body-centered cubic Ta / DFT-PBE / cell volume per atom 18 Å^3/atom [experiment: volume 18.06 Å³/atom (diffraction)]